First-principles data

| Crystal | Case | experiment | Method | a [Å] | b [Å] | Lattice constant c [Å] | Density [g/cm^3] | Mean nearest-neighbour distance [Å] | Minimum distance from Si to its nearest neighbors [Å] |
|---|---|---|---|---|---|---|---|---|---|
| orthorhombic TiNiSi | +3% (001) biaxial strain | TiNiSi (Pnma): a = 6.148, b = 3.67, c = 7.017 Å (diffraction, on the paper's own axes) | PBEsol | 6.275 | 3.735 | 6.815 | 5.599 | 2.403 | 2.304 |